First-principles data

r2SCAN gives ZnCdMg2Se4 [Amm2, No. 38] an εs of 8.2. PBEsol predicts that Mg2Cd2SeTe3 [Fmm2] has an εs of 9.5. PBEsol predicts that ReBa2H7 [Cm, No. 8] (-1.6% biaxial strain parallel to (001)) has an εs of 11.7. PBEsol predicts that LaLu3O4F4 [Imm2] has an εs of 23.7. r2SCAN predicts that Sr2Sb2O7 weberite (-2.4% biaxial strain parallel to (001)) has an εs of 13.8. r2SCAN+D3(BJ) gives TiGeSi2O8 [Immm] an εs of 19.3. r2SCAN predicts that HfSrO3 [R-3, No. 148] (+1% biaxial strain parallel to (0001)) has an εs of 12.9. Experiment gives unstrained HfSrO3 (orthorhombic perovskite, Pnma) a static permittivity of 26.2 (300 K, parallel-plate capacitance). r2SCAN+D4 gives CdCaOS [P63mc, No. 186] an εs of 10.5. PBEsol gives GaAlSe5 [I-4, No. 82] (under an applied pressure of 0.5 GPa) an εs of 20.7. GAM predicts that TiAg4Te4 [I-42m, No. 121] (remark: doubtful) has an εs of 12.6. PBEsol predicts that CsLiHgTe2 [I-4m2] (remark: doubtful) has an εs of 14.2. PBEsol gives K2CdGeO4 [I-4] an εs of 13.0. PBEsol gives ZnSiPSb [Cc, No. 9] (remark: doubtful) an εs of 15.7. r2SCAN predicts that Ba2PoTe [P4/mmm, No. 123] has an εs of 12.2. r2SCAN gives HgCa2F6 [Immm, No. 71] (-2.4% biaxial strain parallel to (001)) an εs of 7.8. PBEsol predicts that tetragonal VLaO4 has an εs of 12.5. r2SCAN gives LuHfNbO6 [P-31c] an εs of 29.0. PBEsol gives KRb2CsH4 [P4/mmm, No. 123] an εs of 13.0. r2SCAN gives Zn3Se2Te [Imm2, No. 44] (+3% biaxial strain parallel to (001)) an εs of 10.5. PBEsol gives NaPS2 [C2/c, No. 15] an εs of 65.3. PBEsol predicts that CaBaAsBr [R-3m, No. 166] has an εs of 11.7. r2SCAN+D4 gives Zn2Si2PAs3 [C2] an εs of 12.1. AM05 gives Sr2SiO4 [I4/mmm, No. 139] an εs of 16.8. PBEsol gives Li3CuCl4 [I-42m] an εs of 4.9. r2SCAN gives LiTiRhPb [F-43m] an εs of 35.0. r2SCAN gives Ag2CuC3N3S3 [Cm, No. 8] an εs of 6.2. PBEsol gives NaAgC2 [P4/mmm] an εs of 6.3. PBEsol gives ScC3O6H3 [R3m, No. 160] (constrained to the YC3O6H3 lattice) an εs of 14.5. PBEsol predicts that RbKCs2S2 [P-4m2, No. 115] has an εs of 7.2. r2SCAN predicts that AlGaS2Se [Cm, No. 8] (-0.5% biaxial strain parallel to (100)) has an εs of 8.4. PBEsol gives SnAgBaNaTe3S [P1, No. 1] (remark: doubtful) an εs of 15.4. r2SCAN predicts that BaB2SnO6 [R-3] (-1% biaxial strain in the (0001) plane) has an εs of 9.9. In the lab, unstrained BaB2SnO6 (R-3) shows a static permittivity of 8.5 (ceramic, commercial LTCC product).